Calculated properties

## 4H-ZnS [P6₃mc, #186], (112̄0) surface
r2SCAN meta-GGA results
ionization potential (IP): 6.4 eV
measured: ZnS (phase not stated): ionisation energy 7.5 eV (photothreshold)

## monoclinic LaHo₃S₆ [P2₁/m, #11], (201̄) surface
r2SCAN meta-GGA results
E_surf: 0.7 J/m^2

## spinel Ni₂GeO₄, temperature: 300, mass of: O, mass: 27.0
Boltzmann equation in r2SCAN+U, with O's mass set to 27 results
remark: without scattering by spins
r2SCAN+U Boltzmann-transport lattice thermal conductivity κ_lat at 300 K, averaged over x, y and z, with the mass of one element artificially changed: 29.62 W/m·K
κ_L along the highest-κ_L direction with one element's mass modified (BTE, r²SCAN+U, 300 K): 29.62 W/m·K
lowest directional κ_L at 300 K (r2SCAN+U, phonon BTE, one element's mass altered): 29.62 W/m·K
lattice thermal conductivity anisotropy ratio κ_max/κ_min at 300 K (BTE, r2SCAN+U, one element's mass changed): 1.00
average isotopically pure lattice thermal conductivity at 300 K (BTE, r2SCAN+U, atomic mass of one element modified): 30.68 W/m·K
κ_L along a at 300 K (r2SCAN+U BTE, one element's mass changed): 29.62 W/m·K

## orthorhombic CaZnO₂ [Pna2₁, #33]
r2SCAN meta-GGA results
theoretical density: 4.04 g/cc
E_compound − E_competing phases: 91 meV atom⁻¹
cohesive energy of the solid: 4.65 eV atom⁻¹

## MgNiIn4 [Cmcm], (010) surface, no spin
r2SCAN+rVV10 results
E_surf: 0.8 J/m^2

## monoclinic Cu₂ZrTe₃ [C2/m, #12]
HSE06 with spin-orbit coupling results
reciprocal-space spacing of the Weyl points (WPs) closest to the Fermi level with the HSE06 hybrid functional: 0.00 Å⁻¹
log₁₀(n_e/cm⁻³) at 300 K from HSE06: 17.6

## wurtzite-stannite Cu2CdGeS4 [Pmn21]
r2SCAN meta-GGA results
r2SCAN Boltzmann-transport lattice thermal conductivity κ_l along the best-conducting direction at 300 K: 4.86 W/m·K

## tetragonal Zn₂SiSe₄ [I4̄, #82], temperature: 300
Boltzmann equation in r2SCAN+rVV10 results
lattice thermal conductivity (κ_xx + κ_yy + κ_zz)/3 at 300 K (r2SCAN, BTE): 7.41 W/m·K
worst-direction phonon thermal conductivity k_ph at 300 K (Boltzmann transport, r2SCAN): 6.31 W/m·K
ratio of maximum to minimum directional lattice thermal conductivity at 300 K from the Boltzmann transport equation with the r2SCAN functional: 1.26
mean relative phonon linewidth at 300 K (BTE, r2SCAN): 0.80 %
proportion of κ_L due to wave-like phonon tunnelling at 300 K (Boltzmann equation, r2SCAN): 1.00 %

## cubic Rh₂FeAl [Fm3̄m, #225], (111) surface
r2SCAN meta-GGA results
work function Φ: 4.1 eV

## pyrite-type ZnSe₂
the Wannier-Mott model (on r2SCAN's masses and permittivity) results
remark: by the Wannier-Mott model
calculated E_b of the optical-gap exciton: 0.03 eV

## beta-Li₅AlO₄
HSE06 hybrid DFT results
calculated smallest valence-to-conduction band separation at the same k-point: 6.82 eV
theoretical density: 2.27 g/cc
E_compound − E_competing phases: -20 meV atom⁻¹
measured: Li5AlO4 (phase not stated): density 2.22 g/cm³

## In8SbAs7 [F-43m]
r2SCAN meta-GGA results
mean atomic volume: 29 Å³ per atom

## orthorhombic PrAgAs₂ [Pnma, #62]
r2SCAN meta-GGA results
heat of formation: -0.9 eV atom⁻¹

## orthorhombic Hf₄AlC₂ [Cmcm, #63]
r2SCAN meta-GGA results
plasma energy ħω_p (r2SCAN): 3.61 eV
r2SCAN resistivity of a square wire of width 8 nm at 300 K: 27.9 μΩ·cm
phonon-limited resistivity at 77 K from the Ziman formula (r2SCAN): 4.55 μΩ·cm
electron transport lifetime τ_tr at 300 K (Drude model, r2SCAN): 11.5 fs
temperature coefficient of the phonon-limited resistivity at 300 K: 0.407 % per K
ratio of the largest to the smallest principal resistivity calculated with r2SCAN: 2.35

## cubic CdPo [F4̄3m, #216], (110) surface
r2SCAN+rVV10 results
E_surf: 0.3 J/m^2

## gamma-Ba₄Ta₂O₉ [P6₃/m, #176]
r2SCAN meta-GGA results
mean atomic volume: 18 Å³ per atom
measured: volume 17.83 Å³/atom (diffraction)